Simulation summary

Ge2Mg2SeTe3 (P4/mmm) by DFT-PBE → crystallographic density D_x 5.296 g/cm³, mean nearest-neighbor separation 2.875 Å, a 4.182 Å, unit cell dimension c 11.76 Å, average Mg-site bond length (6 nearest neighbors) 2.951 Å
ordered Mg0.375Zn0.625S0.5Se0.5 (Pm), under uniaxial strain of +1.5% in the [010] direction by PBE+D3 → computed minimum direct band gap 1.913 eV
Ge5HfN8 (R-3m) by DFT (LDA) → direction-averaged hole mass m_h (harmonic mean) 0.466 m₀
BaMnCu2 (P4/mmm) by DFT-PBEsol → density of states N(E) averaged over approximately E_F ± 0.2 eV 0.668 states/eV per atom, mean carrier speed at the Fermi energy 4.457 10⁵ m/s, DOS spin polarization near E_F -33.05 %, highest spin magnetic moment among all atomic sites 3.725 Bohr magnetons
ordered Hf0.5Ti0.5O2 (P4/mmm), in the unit cell of HfZrO4 by PBE0 → computed band gap E_g 3.31 eV; vs measured: Hf0.5Ti0.5O2 (orthorhombic, Pbcn): optical gap = 3.42 eV (nanostructure, nanocrystalline sputtered film, allowed indirect transition, optical transmission)
Co12NbTi3 (Cmmm) by PET-OMat-S (machine-learned potential) → lowest optical-branch frequency at the BZ center (negative for an imaginary mode) 133.2 cm⁻¹
C3GeSi4 (P-43m) by DFT-PBE → a 4.685 Å, crystallographic density D_x 3.569 g/cm³, mean nearest-neighbor separation 2.004 Å, minimum first-shell coordination distance d_min of Ge 2.216 Å, maximum distance from Ge to its first-shell neighbors 2.216 Å
Sr4Cd4Pb3Te3 (Cm), -4.5% biaxial strain in the (001) plane by DFT-PBE → V/N 32.6 Å³/atom
Al6AsP5 (Pm) by DFT-PBEsol → a 6.740 Å, unit-cell parameter b 3.895 Å, unit cell dimension c 9.533 Å, crystallographic density D_x 2.599 g/cm³, mean nearest-neighbor separation 2.373 Å, conventional unit cell angle β 90.03 °
Ge3PtSe3Te (P4/mmm), under uniaxial strain of -1% in the [110] direction by PET-OMAD-S (machine-learned potential) → V/N 20.9 Å³/atom
Co3Fe3Si2 (R3m), under biaxial strain of -4.5% in the (0001) plane by PET-OMat-S (machine-learned potential) → E(ε) − E(0) 64.13 meV/atom, mean biaxial stress (tension positive) -21.80 GPa
Ag3Ni2Sr (P6/mmm), under biaxial strain of -0.5% in the (0001) plane by DFT-PBEsol → V/N 17.8 Å³/atom
AuCl2Na (Amm2), in the unit cell of NaAgCl2 by DFT-PBEsol → mean nearest-neighbor separation 2.623 Å, average Au-site bond length (5 nearest neighbors) 2.676 Å
TiMoN2 (P-6), -1% uniaxial strain along [11-20] by DFT (LDA) (remark: doubtful) → density of states N(E) averaged over approximately E_F ± 0.4 eV 0.239 states/eV per atom
ClScTe, isolated sheet, uniaxial Δa/a_0 = +1%, with a the shortest lattice vector by DFT-PBEsol → direction-averaged hole mass m_h (harmonic mean) 1.525 m₀, E(ε) − E(0) 0.112 meV/atom, 2D uniaxial stress σ (positive in tension) 0.100 N/m
ordered CuIn0.5Ga0.5Se2 (I-4), under uniaxial strain of +4.5% in the [001] direction by DFT-PBEsol → V/N 23.1 Å³/atom
ordered Hf0.5Zr0.5O2 (Pc), under uniaxial strain of +2.4% in the [010] direction by DFT-PBE (remark: doubtful) → m_e* 2.21 m₀
antiperovskite CSc3Tl by DFT (LDA) → enthalpy of formation -0.76 eV/atom
Al3TaO7 (C2221) by r2SCAN+rVV10 (remark: doubtful: it includes the strain energy of another functional's geometry) → enthalpy of formation -2.92 eV/atom
Bi2In3Sb2Tl (Cm) by DFT-PBEsol (remark: doubtful) → density of states N(E) averaged over approximately E_F ± 0.2 eV 0.076 states/eV per atom
Co4MnP4W3 (Pm) by DFT-PBEsol → minimum first-shell coordination distance d_min of Mn 2.338 Å, maximum distance from Mn to its first-shell neighbors 2.534 Å
SrMnCoAs2 (I-4m2), -1.6% biaxial strain in the (001) plane by DFT (LDA) → computed band gap E_g 0.00 eV
ZrSeS (P3m1) by LDA (VWN) → computed band gap E_g 0.58 eV; vs measured: ZrSeS (alloy, P-3m1): band gap = 1.32 eV (optical absorption)
Fe2GeMn (R-3m), under biaxial strain of +3% in the (0001) plane by DFT-PBE (remark: doubtful) → out-of-plane strain normal to (0001) -1.526 %